First-principles data

Crystal & Symmetry & System & Theory & Remark & Formation energy [eV/atom] & expt. \\
\hline
TaNbS4 & P-3m1 & 2 + 2 superlattice & rVV10 & - & -1.14 & - \\
Sr2HgSn & #123 & - & AM05 & doubtful: it includes the strain energy of another functional's geometry & -0.61 & - \\
TiCrMn & I4mm & - & optB86b-vdW & - & -0.17 & - \\
RbBrCl2 & #166 & - & SevenNet-l3i5 (machine-learned potential) & - & -1.11 & RbBrCl2 (phase not stated): formation enthalpy -116.2 kcal/mol, or -1.26 eV/atom (298 K) \\
Cu4TiGeS6 & #8 & - & DFT-PBEsol & - & -0.56 & - \\
Nb6AlSb & #210 & 2 + 2 superlattice & SevenNet-0 (machine-learned potential) & - & -0.23 & - \\
Ag4PtAu & #164 & 3 + 3 superlattice & PET-MAD-S 1.6 (machine-learned potential) & - & -0.03 & - \\
MnPtSe2S2 & #10 & 4 + 4 superlattice & rev-vdW-DF2 & - & -0.45 & - \\
NbNiPt & #47 & 1 + 1 superlattice & DFT-PBEsol & - & -0.52 & - \\
UNi4Sn & #216 & - & OFR2 & - & -0.20 & - \\
PdGa & #221 & - & DFT (LDA) & - & -0.60 & PdGa (P213): formation enthalpy -143.2 kJ/mol (powder, direct synthesis calorimetry) \\
Ba2ScBiN6 & #123 & 1 + 1 superlattice & r2SCAN+SOC & - & 0.42 & - \\